Computed values

DFT-PBEsol run on Al₄RuOs [C2/m], (110) surface plane, slab thickness = 5.9 Å finished: mean nearest-neighbor separation = 2.514 Å, film thickness t from the outermost nuclear positions = 4.829 Å, minimum nearest-neighbour distance = 2.483 Å
DFT-PBEsol run on ordered Ba₂RuTa₀.₅Nb₀.₅O₆ [I4/mmm] finished: mean density of states in a window of roughly ±0.4 eV centred on EF = 0.309 states/eV per atom, near-EF spin polarization = -19.26 %, largest local magnetic moment (spin contribution) = 0.734 Bohr magnetons, energy of mixing ΔE_mix (reference states: Ba₂RuNbO₆ and Ba₂RuTaO₆, both in space group P4/mmm) = -0.217 meV/atom
DFT-PBE run on ordered Na₁.₅Li₁.₅Bi [P6̄m2], (112̄0) surface plane, slab thickness = 10.4 Å finished: mean nearest-neighbor separation = 2.951 Å, film thickness t from the outermost nuclear positions = 8.882 Å, minimum nearest-neighbour distance = 2.762 Å
DFT (LDA) run on ordered YTa₀.₅Nb₀.₅O₄ [Immm] (remark: doubtful: it includes the strain energy of another functional's geometry) finished: formation energy per atom = -3.46 eV/atom
DFT (LDA) run on beta-InSe [P63/mmc], sheet, 3 layers finished: VBM depth below vacuum = 5.66 eV
DFT-PBEsol run on Ni₃Pt₂ [C2/m], (100) surface plane, slab thickness = 11.2 Å finished: work function φ = 5.12 eV
PBEsol+D3(BJ) run on BeLiAs [P4/nmm], (001) surface plane, slab thickness = 12.1 Å finished: calculated direct band gap = 1.183 eV
r2SCAN+rVV10 run on ZrSnSe4 [I-4] finished: average electron effective mass = 0.63 m_0
DFT-PBEsol run on tetragonal HfO₂, (100) surface plane, slab thickness = 3.6 Å finished: specific surface energy = 1.03 J/m2
PBE+D3(BJ) run on 1T-TaS₂, isolated sheet, 4-layer finished: mean density of states in a window of roughly ±0.2 eV centred on EF = 0.483 states/eV per atom
PET-MAD-S 1.6 (machine-learned potential) run on ordered Al₀.₅In₀.₅P₀.₅Sb₀.₅ [Cm] finished: formation energy per atom = -0.33 eV/atom
rev-vdW-DF2 run on 1T-HfSe2 [P-3m1], sheet, 5 layers finished: VBM depth below vacuum = 5.67 eV
rev-vdW-DF2 run on ordered Sn₀.₅Ge₀.₅S₀.₂₅Se₀.₇₅ [Pm], isolated sheet, 2-layer finished: calculated energy gap = 0.69 eV
DFT-PBEsol run on defect stannite Ga₂ZnS₄, (101) surface plane, slab thickness = 4.6 Å finished: mean nearest-neighbor separation = 2.186 Å, film thickness t from the outermost nuclear positions = 3.739 Å, minimum nearest-neighbour distance = 2.133 Å
DFT-PBE run on ordered In₀.₂Ga₀.₄Al₀.₄As [Cm], (010) surface plane, slab thickness = 6.2 Å finished: specific surface energy = 0.62 J/m2
WC run on ordered Sn₀.₃₇₅Si₀.₆₂₅ [R3m] finished: mean density of states in a window of roughly ±0.4 eV centred on EF = 0.058 states/eV per atom
PW91 run on rock-salt HfN [Fm-3m], (001) surface, 4.5 Å film (remark: doubtful: it includes the strain energy of another functional's geometry) finished: specific surface energy = 1.43 J/m2
DFT-PBE run on Al₃Co [P4/mmm], Vac_Al⁰ (13-fold site), supercell of 32 atoms, under cobalt-rich conditions finished: formation energy E_f = 1.62 eV
DFT-PBE run on Ga₅CoTi [P4/mmm], Co_Ga⁰ (12-fold site), cell size N_atoms = 28 finished: mean density of states in a window of roughly ±0.4 eV centred on EF = 0.427 states/eV per atom
DFT (LDA) run on CoTiO3 [R-3] finished: net magnetic moment μ = 0.60 μB per atom
optB88-vdW run on SiC [P3m1], (112̄0) surface plane, slab thickness = 7.7 Å finished: work function φ = 5.19 eV [experiment: SiC (4H, P63mc): work function 4.5 eV]
DFT-PBEsol run on hexagonal WO₃ [P6/mmm], Nb_W, Nb doping level: 11.1% finished: calculated largest energy gap near the Fermi level = 0.651 eV, calculated energy of the lowest unoccupied state relative to the highest occupied state = 0.000 eV [experiment: WO3 (P6/mmm): band gap 2.81 eV (nanostructure, UV-vis diffuse reflectance)]
HSEsol run on ordered Sn₀.₅Ge₀.₅Se₂, In_Ge in a sheet, In doping level: 16.7% (remark: doubtful: the k-mesh, or the interpolation on it, may be too coarse) finished: VBM depth below vacuum = 6.37 eV
DFT-r2SCAN run on ordered BeCd₀.₅Zn₀.₅Te₁.₅Se₀.₅ [Cm], (010) surface plane, slab thickness = 6.2 Å (remark: doubtful: it includes the strain energy of another functional's geometry) finished: specific surface energy = 0.36 J/m2